DFT results

r2SCAN+rVV10 gives HfZrGe2O8 (space group P422) an atomic volume of 10.2 Å3/atom.
PBE predicts that PdSn4 (space group Ccce) has an atomic volume of 25.5 Å3/atom. In the lab, PdSn4 (Ccce) shows a volume of 23.55 Å³/atom (diffraction).
PET-OMat-S (machine-learned potential) gives Ca3S2Se (space group P-6m2, hexagonal) an atomic volume of 24.6 Å3/atom.
SevenNet-0 (machine-learned potential) predicts that rhombohedral GeSe (space group R3m) has an atomic volume of 24.5 Å3/atom. In experiments on GeSe (Pnma), the volume is 22.57 Å³/atom (diffraction).
MACE-MPA-0 (machine-learned potential) gives Ga2CO (space group P3m1, trigonal) an atomic volume of 12.7 Å3/atom.
PET-OMAD-S (machine-learned potential) predicts that InGa2Al2P5 (indium gallium aluminum phosphide) (space group Imm2, orthorhombic) has an atomic volume of 21.2 Å3/atom.
WC gives InAlP2 (space group Pmn21) an atomic volume of 23.1 Å3/atom.
PBEsol predicts that Al6C3SeS2 (space group P31m, trigonal) has an atomic volume of 15.8 Å3/atom.
PBEsol gives WPtNi (space group Imm2) an atomic volume of 13.6 Å3/atom.
PBEsol predicts that intermetallic CoFe (space group Cmmm, orthorhombic) has an atomic volume of 10.9 Å3/atom. Measurements on CoFe (Pm-3m) find a volume of 11.66 Å³/atom (diffraction).
r2SCAN gives galena (lead sulphide) (space group Fm-3m, cubic) an atomic volume of 26.5 Å3/atom. In experiments on it, the volume is 26.15 Å³/atom (diffraction).
SevenNet-0 (machine-learned potential) gives MgIn2Sb (magnesium indium antimonide) (space group Cm, monoclinic) an atomic volume of 27.1 Å3/atom.
PET-OMat-S (machine-learned potential) predicts that FeNiO2 (iron nickel oxide) (space group P4/mmm, tetragonal) has an atomic volume of 10.0 Å3/atom.
PBE predicts that Ga3NAs2 (space group Cm) has an atomic volume of 19.1 Å3/atom.
MACE-MPA-0 (machine-learned potential) gives intermetallic FeCo2Ni3Pd2 (space group Pm, monoclinic) an atomic volume of 12.4 Å3/atom.
PW91 gives Mg3P2 (trimagnesium diphosphide) (space group Pn-3m, cubic) an atomic volume of 21.8 Å3/atom. In the lab, it shows a volume of 20.75 Å³/atom (diffraction).